Calculated properties

r2SCAN run on tetragonal W2CoPt2Ni in P4mm, using the Fe2CoPt2Ni cell parameters finished: transverse speed of sound in a polycrystal = 2.982 km/s, elastic Debye temperature = 422.9 K
PBEsol run on monoclinic CdAlInS2Te2 in C2, using the CdAlGaS2Te2 cell parameters finished: calculated band gap = 1.15 eV
PBEsol run on rhombohedral Zn6S3Se2Te in R3m, +1.5% [0001]/[1-100] shear strain finished: energy relative to the unstrained cell = 0.383 meV/atom, shear stress = 0.376 GPa
HSE06 run on orthorhombic ordered In0.5Ga0.5P0.5As0.5 in Pmm2, -1.6% (001) biaxial strain finished: calculated smallest direct gap = 1.183 eV, energy relative to the unstrained cell = 4.416 meV/atom, mean in-plane stress, positive in tension = -1.866 GPa
HLE16 run on Cu2C2N2SeS in Pm finished: hole mass (harmonic mean over directions) = 0.832 m_e
PBEsol run on TiTa2NiAl8 in Fmmm, Fmmm order with 100% unlike pairs finished: density of states within about 0.4 eV of the Fermi level = 0.429 states/eV per atom, energy relative to the Pmm2 order = 12.72 meV/atom
SevenNet-0 (machine-learned potential) run on Sc4SnSiS2 in I-4m2 finished: elastic constant C11 = 184.3 GPa, elastic constant C12 = 21.28 GPa, elastic constant C13 = 37.44 GPa, elastic constant C33 = 169.3 GPa, elastic constant C44 = -23.12 GPa
PBEsol run on UTi2 in Fd-3m finished: bulk modulus = 111 GPa
BEEF-vdW run on tetragonal ZnSc2Zr in P4/mmm finished: formation energy = -0.19 eV per atom
HSE06 run on monoclinic SrCa5Pt3Li3 in Cm, under 1 GPa (remark: doubtful: the average over energy may be far from the value at the Fermi level itself, and can even change the other way) finished: density of states within about 0.4 eV of the Fermi level = 0.454 states/eV per atom
vdW-DF3-opt2 run on monoclinic C4H10N2S4 in P2_1/c (remark: without LO-TO splitting) finished: highest zone-center phonon = 3300 cm⁻¹
r²SCAN+SOC run on SrLaAgZn in Cm (remark: doubtful: it includes the strain energy of another functional's geometry) finished: formation energy = -0.24 eV per atom
PBEsol run on UPd5Al2 in I4/mmm, +0.75% biaxial strain in the (110) plane finished: magnetic moment = 0.27 μB per atom
r2SCAN run on hexagonal Y3NiZn2Al3 in P-62m, +2% uniaxial strain parallel to [0001] finished: lattice constant a = 6.927 Å, lattice constant c = 4.226 Å, density = 5.079 g/cm³, mean distance to the nearest neighbour = 2.718 Å, shortest distance from Zn to its first shell of neighbours = 2.747 Å, longest distance from Zn to its first shell of neighbours = 2.983 Å
MS-B86bl run on MnRhNiIn in Pmmm finished: density of states within about 0.2 eV of the Fermi level = 0.330 states/eV per atom, mean Fermi velocity = 5.168 10⁵ m/s, spin polarisation near the Fermi level = 6.09 %, largest spin moment on one atom = 3.922 μB
r²SCAN+D3(BJ)-ATM run on monoclinic C8H10P2 in P2_1/c, under 2 GPa (remark: doubtful) finished: hole mass (harmonic mean over directions) = 2.673 m_e
HSEsol run on cubic HfSi5N8 in F-43m finished: calculated smallest direct gap = 4.630 eV
MACE-MPA-0 (machine-learned potential) run on tetragonal Ca3Hf2Te7 in I4/mmm finished: formation energy = -0.94 eV per atom
r2SCAN run on trigonal TiSeO in P3_1 finished: bulk modulus = 18 GPa
r2SCAN run on Ca2FeO3Cl in P4/nmm, +2% biaxial strain in the (001) plane, other dimensions held finished: mean distance to the nearest neighbour = 2.195 Å, shortest distance from O to its first shell of neighbours = 1.874 Å, longest distance from O to its first shell of neighbours = 1.982 Å
PET-OMat-S (machine-learned potential) run on AgHg2InSe2S2 in P1 finished: formation energy = -0.29 eV per atom
HSE06 run on tetragonal Cs2InH5 in P4/mmm, +1% uniaxial strain parallel to [110] finished: mean transverse strain = -0.294 %
PET-OMat-S (machine-learned potential) run on tetragonal V2MoNi in P4/mmm, under 6 GPa finished: volume = 13.0 Å³ per atom
OFR2 run on full-Heusler MnPd2Sn finished: magnetic moment = 1.05 μB per atom; vs measured: saturation moment per atom 1.058 μB (saturation magnetisation)